First-principles data

Q: What does GGA-PBEsol give for Zr2MgIn (Pmmm)?
A: The enthalpy of formation is -0.19 eV atom⁻¹.

Q: What does rVV10 give for BaSrGe4Sb4 (P2/m) (remark: doubtful: differences from other cells or methods may come from unequal k-meshes, smearings or other settings)?
A: The lowest Γ-point phonon frequency excluding acoustic modes (imaginary reported as negative) is 39.74 cm-1.

Q: What does PET-OMAD-S (machine-learned potential) give for C3 Ge1 Si5 Sn3 (Cm) (ε<sub>biax</sub> = -3% in the (001) plane)?
A: The elastic strain energy is 23.54 meV/atom and the mean biaxial stress (tension positive) is -7.290 GPa.

Task: estimate the LDA result for As1 H1 Na1 Rb1 (P3m1).
Answer: V/N 23.9 Å3/atom

Task: estimate the LDA result for Sc1 Zn1 Zr2 (P4mm).
Answer: V/N 19.5 Å3/atom

Task: estimate the HSE06 result for Au1 Cu3 N1 (Pm-3m).
Answer: calculated E<sub>gap</sub> 0.00 eV

Task: estimate the PBEsol+D3 result for Ca2 F1 P1 (Pmmn).
Answer: calculated minimum direct energy gap 0.987 eV

Q: What does PET-OMAD-S (machine-learned potential) give for Mg1 Se1 Te2 Zn2 (P3m1) (+3.6% [0001] uniaxial strain)?
A: The lattice thermal conductivity (κ<sub>xx</sub> + κ<sub>yy</sub> + κ<sub>zz</sub>)/3 at 300 K is 6.264 W m⁻¹ K⁻¹, the phonon thermal conductivity perpendicular to the c-axis at 300 K is 6.441 W m⁻¹ K⁻¹, the κ<sub>ph</sub> ∥ c at 300 K is 5.910 W m⁻¹ K⁻¹ and the orientation-averaged phonon thermal conductivity at 300 K for isotopically pure material is 6.470 W m⁻¹ K⁻¹.

Task: estimate the GGA-PBEsol result for Sr4ZnAu (P4/mmm).
Answer: V/N 36.7 Å3/atom

Task: estimate the HSE06 result for Cd2 Pb1 S2 Se1 (Cmc2<sub>1</sub>).
Answer: enthalpy of formation -0.65 eV atom⁻¹

Task: estimate the GGA-PBEsol result for Ag1 K1 Rb1 Sb1 (Ama2).
Answer: V/N 34.9 Å3/atom

Task: estimate the TM result for LiZrIrGe (F-43m).
Answer: calculated minimum direct energy gap 2.110 eV

Task: estimate the WC result for AlB3P2As2 (Cmm2).
Answer: calculated E<sub>gap</sub> 0.51 eV

Q: What does r²SCAN+SOC give for Ag1 Ga1 Sc1 (Imm2) (remark: doubtful: the average over energy may be far from the value at the Fermi level itself, and can even change the other way)?
A: The DOS within ~0.4 eV of E<sub>F</sub> is 0.503 states/eV per atom.

Q: What does r²SCAN give for Ga6 La1 Si1 (P4/mmm) (remark: doubtful)?
A: The DOS within ~0.2 eV of E<sub>F</sub> is 0.353 states/eV per atom.

Task: estimate the MS0 result for In3 Ni2 Sr1 (P6/mmm).
Answer: calculated E<sub>gap</sub> 0.00 eV

Q: What does PBE0-1/3 give for ordered Cd<sub>0.5</sub>Zn<sub>0.5</sub>SnAs<sub>2</sub> (I-4) (6 GPa)?
A: The calculated E<sub>gap</sub> is 2.03 eV.

Q: What does r²SCAN+rVV10 give for ordered YOI<sub>0.5</sub>Br<sub>0.5</sub> (C2/m)?
A: The calculated E<sub>gap</sub> is 2.83 eV.

Q: What does HSE06 give for RbLiCdS2 (P3m1) (on the lattice of CsLiCdS2)?
A: The calculated E<sub>gap</sub> is 2.29 eV.

Task: estimate the HSE06 result for Hf1 Lu2 O5 (C2/c).
Answer: calculated E<sub>gap</sub> 6.20 eV

Task: estimate the GGA-PBEsol result for In1 Sb1 Sn1 (P3m1).
Answer: stiffness matrix element C13 34.11 GPa, stiffness matrix element C33 59.61 GPa, stiffness matrix element C44 32.93 GPa, ν (Hill average) 0.265, polycrystalline longitudinal sound velocity 3.263 km s⁻¹ and transverse elastic wave velocity in the polycrystal 1.844 km s⁻¹

Task: estimate the evGW0@r²SCAN result for B2 N1 P1 (P-4m2) (ε<sub>biax</sub> = +1.5% in the (110) plane).
Answer: calculated minimum direct energy gap 2.416 eV

Task: estimate the r²SCAN result for Ge1 Se6 Sn5 (C2/m).
Answer: cell length a 7.311 Å, b-axis lattice constant 12.62 Å, lattice parameter c 7.293 Å, crystal density 5.963 g/cc, mean NN distance 2.914 Å and angle β between the conventional lattice vectors a and c 109.4 degrees

Task: estimate the GGA-PBEsol result for C4 Ta1 V2 W1 (P2/m).
Answer: V/N 9.7 Å3/atom

Task: estimate the HSE06+D3(BJ) result for SnPt2S2Te3Se (Cm) (remark: doubtful: it relaxed to a cell whose proportions differ from the given one's by over 8%).
Answer: DOS within ~0.4 eV of E<sub>F</sub> 0.163 states/eV per atom and energy relative to the composition-weighted average of SnPt<sub>2</sub>S<sub>2</sub>Se<sub>4</sub> and SnPt<sub>2</sub>S<sub>2</sub>Te<sub>4</sub> in their C2/m forms 27.13 meV/atom

Measurements on NbN (hexagonal epsilon-NbN, P63/mmc) at ambient pressure find a Poisson's ratio of 0.272 (ceramic, 300 K, ultrasonic interferometry), a longitudinal speed of sound of 8.77 km/s (ceramic, 300 K, ultrasonic interferometry), a transverse speed of sound of 4.91 km/s (ceramic, 300 K, ultrasonic interferometry) and a Debye temperature of 738 K (ceramic, 300 K, from elastic constants, ultrasonic interferometry).
Q: What does PET-OMAD-S (machine-learned potential) give for WC-type NbN (P-6m2) (7.5 GPa)?
A: The stiffness matrix element C44 is 201.6 GPa, the ν (Hill average) is 0.248, the polycrystalline longitudinal sound velocity is 8.368 km s⁻¹, the transverse elastic wave velocity in the polycrystal is 4.847 km s⁻¹ and the θ<sub>D</sub>^el is 733.5 K.

Q: What does BLYP give for ordered Ga<sub>0.5</sub>Al<sub>0.5</sub>BP<sub>2</sub> (Pm) (ε<sub>biax</sub> = -2.4% in the (100) plane)?
A: The calculated minimum direct energy gap is 0.816 eV.

Q: What does SevenNet-l3i5 (machine-learned potential) give for Hf1 O6 Ti2 (C2)?
A: The V/N is 13.0 Å3/atom.

Task: estimate the vdW-DF-cx result for Al2 C2 Ta1 Ti3 (P3m1).
Answer: V/N 13.8 Å3/atom

Q: What does r²SCAN+SOC give for Ag1 Ga1 Te2 (R3m) (same cell size and shape as AgInTe<sub>2</sub>)?
A: The DOS within ~0.2 eV of E<sub>F</sub> is 0.205 states/eV per atom and the mean carrier speed at the Fermi energy is 2.715 10⁵ m/s.

Task: estimate the HSE06 result for Br1 H2 I1 Sr2 (P4mm).
Answer: K<sub>0</sub> 19 GPa

Task: estimate the GGA-PBEsol result for Rb2 S2 Te1 (Cmc2<sub>1</sub>).
Answer: enthalpy of formation -0.84 eV atom⁻¹